{"formula": "trigonal Li2AgF3", "sg": "P-3m1", "xc": "SevenNet-0 (machine-learned potential)", "formation enthalpy [eV atom⁻¹]": -2.3}
{"formula": "tetragonal SrC2", "xc": "DFT (PBE)", "remark": "without LO-TO splitting", "top zone-centre optical mode [cm^-1]": 1856, "expt.": "highest zone-centre phonon = 1852 cm⁻¹ (Raman)"}
{"formula": "trigonal ordered Hf0.5Zr0.5N", "sg": "P3m1", "xc": "r2SCAN meta-GGA", "average DOS within approximately ±0.4 eV of the Fermi level [states/eV per atom]": 0.315}
{"formula": "monoclinic HfCl4", "sg": "P2/c", "case": "under uniaxial strain of +1% in the [001] direction", "xc": "GLLB-SC", "remark": "doubtful", "direction-averaged hole mass m_h (harmonic mean) [m0]": 1.816}
{"formula": "tetragonal CuIn2Bi2", "sg": "I4mm", "xc": "DFT-LDA", "computed energy gap [eV]": 0.0}
{"formula": "hexagonal IrCuAl6", "sg": "P-6m2", "xc": "DFT (PBE)", "average DOS within approximately ±0.2 eV of the Fermi level [states/eV per atom]": 0.339}
{"formula": "GeGaSbTe4", "case": "2D slab", "xc": "DFT (PBE)", "remark": "doubtful", "workfunction [eV]": 4.8}
{"formula": "cubic RbW2O6", "sg": "Fd-3m", "case": "+1.6% equibiaxial strain in (001)", "xc": "RPBE", "remark": "doubtful: the average over energy may be far from the value at the Fermi level itself, and can even change the other way", "average DOS within approximately ±0.4 eV of the Fermi level [states/eV per atom]": 0.503}
{"formula": "vacancy-ordered double perovskite Cs2SnCl6", "case": "-3% equibiaxial strain in (110)", "xc": "DFT (PBE)", "computed smallest direct gap [eV]": 2.574, "expt.": "unstrained Cs2SnCl6 (Fm-3m): optical gap = 4.66 eV (diffuse reflectance)"}
{"formula": "monoclinic Ni3Pd3Sn2", "sg": "Pm", "case": "in the Ni3Cu3Sn2 lattice", "xc": "DFT (PBE)", "mean nearest-neighbour distance [Å]": 2.604, "average nearest-neighbor distance at the 12-coordinate Pd site [Å]": 2.696}
{"formula": "orthorhombic HfTaW2Si4", "sg": "Pmmm", "xc": "DFT (PBEsol)", "average DOS within approximately ±0.2 eV of the Fermi level [states/eV per atom]": 0.494}
{"formula": "B2 RuGa", "xc": "DFT (PBE)", "remark": "without LO-TO splitting", "top zone-centre optical mode [cm^-1]": 210}